According to CAM-B3LYP, SnPb3Se3Te (No. 38) (-3% biaxial strain in the (001) plane, other dimensions held) (remark: doubtful: the run may have ended in a false, metastable or unconverged electronic or spin state) has a theoretical lowest direct band-gap energy E_dir of 0.966 eV. According to r2SCAN meta-GGA, Pb2Cu2LaCa (No. 164) has a DOS within ~0.2 eV of E_F of 0.482 states/eV per atom. According to rVV10, C4H8N10O8 (No. 2) (-1.5% biaxial strain in the (001) plane) has a mean atomic volume of 10 Å3/atom. As measured, unstrained C4H8N10O8 (P-1) has a volume of 9.79 Å³/atom (296 K, diffraction). At the SevenNet-l3i5 (machine-learned potential) level, PdPb3P4 (I-42m) shows a ΔE_f of 0.1 eV atom⁻¹. At the GGA-PBEsol level, CoIr3Ge2 (P-6m2) shows a mean atomic volume of 14 Å3/atom. At the HSE06 hybrid DFT level, SnGeSb (P-3m1) (remark: doubtful: it includes the strain energy of another functional's geometry) shows a ΔE_f of 0.1 eV atom⁻¹. According to GGA-PBEsol, Mg3Pt2Ga4 (C2/m) has a ΔE_f of -0.6 eV atom⁻¹. At the HSE06 hybrid DFT level, NaSb3O4Br2 (No. 38) shows a theoretical bandgap of 2.5 eV. At the OFR2 level, MoTa2Se2Te4 (No. 156) (remark: doubtful: it includes the strain energy of another functional's geometry) shows a ΔE_f of -0.4 eV atom⁻¹. According to PBEsol+DMFT, FeSeO (No. 14) (at 15 GPa) has a largest equal-time local magnetic moment of any d shell of 1.323 μ_B. At the MACE-MPA-0 (machine-learned potential) level, Pt2NiAgCo8 (P2/m) shows a lowest zone-center optical phonon frequency (negative if imaginary) of 74.05 cm^-1. At the RPA@r²SCAN level, BiCsS2 (No. 160) (remark: doubtful: it includes the strain energy of another functional's geometry) shows a ΔE_f of -1.0 eV atom⁻¹.